tetragonal La₃ZnN [P4/mmm, #123]
functional: PET-OMat-S (machine-learned potential)
elastic constant C44: 32.53 GPa
Poisson's ratio (Hill average): 0.262
longitudinal speed of sound in a polycrystal: 3.731 km/s
transverse speed of sound in a polycrystal: 2.120 km/s
elastic Debye temperature: 241.4 K

orthorhombic Na₂AgBi [Cmcm, #63]
functional: rev-vdW-DF2
remark: doubtful: it includes the strain energy of another functional's geometry
formation energy: -0.24 eV/atom

tetragonal W₂Ir₃Zn [P4/mmm, #123]
functional: DFT-PBEsol
bulk modulus: 299 GPa

Sc5Ga3N8 [Pmmm]
functional: PET-OMAD-S (machine-learned potential)
remark: without LO-TO splitting
highest zone-center phonon: 690 cm-1

LaNi2Sn [R-3m]
functional: DFT-r2SCAN
resistivity times mean free path, ρλ (along c): 20.45 10⁻¹⁶ Ω m²

orthorhombic copper metagermanate, +1% equibiaxial strain in (001)
functional: rVV10
remark: not the ground state
lowest optical phonon at the zone centre (negative if imaginary): 55.04 cm⁻¹

SrBe2As2 [I4/mmm]
functional: PET-MAD-S 1.6 (machine-learned potential)
volume: 18.6 Å³/atom

tetragonal Sr₂CoAuP [P4/mmm, #123]
functional: DFT-HSE06
formation energy: -0.36 eV/atom

monoclinic WTiSiGe₃ [C2, #5]
functional: DFT-PBEsol
density of states within about 0.2 eV of the Fermi level: 0.448 states/eV per atom
shear modulus (Hill average): 96.59 GPa
Young's modulus (Hill average): 241.4 GPa
Drude plasma energy (mean over directions): 3.586 eV
resistivity times mean free path, ρλ (mean over directions): 16.60 10⁻¹⁶ Ω m²
Poisson's ratio (Hill average): 0.250

HfMoTi2N4 [Pmm2]
functional: DFT-PBEsol
formation energy: -1.49 eV/atom

tetragonal SrMg₆Ga₂ [P4/mmm, #123]
functional: DFT-PBEsol
volume: 23.2 Å³/atom

hexagonal calcium monotelluride [P6₃/mmc, #194]
functional: DFT-PBEsol
volume: 31.6 Å³/atom
measured: CaTe (Fm-3m): volume 31.93 Å³/atom (diffraction)

GeSi3C3Sn [Cm]
functional: PET-OMat-S (machine-learned potential)
elastic Debye temperature: 631.6 K

monoclinic Pb₆S₅Se [C2/m, #12]
functional: r2SCAN50
calculated smallest direct gap: 2.641 eV

D03 triiron silicide, uniaxially strained by -2.4% along [001], zero transverse strain
functional: HISS
magnetic moment: 2.04 μB/atom
measured: unstrained Fe3Si (Fm-3m): saturation moment per atom 1.2 μB (saturation magnetization)

Ca5MgSe6 [Cm]
functional: DFT-PBEsol
mean electronic relative permittivity: 4.121
long-wavelength refractive index (mean over directions): 2.030